Within PBEsol, CaLa (space group P4/mmm) is found to have a density of states within about 0.4 eV of the Fermi level of 1.695 states/eV per atom, a shear modulus (Hill average) of 11.92 GPa, a Young's modulus (Hill average) of 30.71 GPa, a highest zone-centre vibration of the computed cell of 178.9 cm⁻¹, a Poisson's ratio (Hill average) of 0.288 and a longitudinal speed of sound in a polycrystal of 3.160 km/s.

KLiTe (space group P4/nmm) was studied in GW (G₀W₀@PBE), where its calculated band gap equals 3.93 eV.

Ca3SrTe4 (space group Pm-3m, #221) was studied in PBEsol, where its birefringence (extraordinary less ordinary index) equals 0.000.

Within LDA, C2HfTa (space group R-3m, #166) (in the unit cell of TaNbC2) is found to have a density of states within about 0.2 eV of the Fermi level of 0.260 states/eV per atom and a mean Fermi velocity of 7.748 10⁵ m/s.

Within PBEsol, AlCNbO (space group P3m1, #156) is found to have a density of 4.943 g/cm³, a mean distance to the nearest neighbour of 1.949 Å, a lattice constant a of 3.184 Å, a lattice constant c of 5.661 Å and a mean distance from the O site to its 4 nearest neighbours of 2.000 Å.

zinc-blende BSb was studied in LDA, where its volume equals 17.5 Å³ per atom.

Al2AsInP2 (space group I-4m2, #119) was studied in HSE06@PBE, where its calculated band gap equals 2.18 eV.

Within PBE, L11 CuNi is found to have a mean Fermi velocity of 3.504 10⁵ m/s, a Drude plasma energy (mean over directions) of 5.494 eV, a Drude plasma energy (in the basal plane) of 5.892 eV, a resistivity times mean free path, ρλ (mean over directions) of 6.796 10⁻¹⁶ Ω m², a resistivity times mean free path, ρλ (in the basal plane) of 5.720 10⁻¹⁶ Ω m² and a resistivity times mean free path, ρλ (along c) of 10.89 10⁻¹⁶ Ω m².

zinc-blende AlP was studied in LDA+SOC, where its volume equals 20.2 Å³ per atom.

Within revTPSS, CsCl-type LaCd (space group Pm-3m) is found to have a density of states within about 0.2 eV of the Fermi level of 1.267 states/eV per atom and a mean Fermi velocity of 3.274 10⁵ m/s.

wurtzite InN was studied in PBEsol, where its volume equals 15.5 Å³ per atom. Experimentally, it has a volume of 15.39 Å³/atom (diffraction).

Within r2SCAN, α-Zr (space group P6_3/mmc, #194) (uniaxial [11-20] strain of +2.4%) (remark: doubtful) is found to have a mean Fermi velocity of 3.384 10⁵ m/s.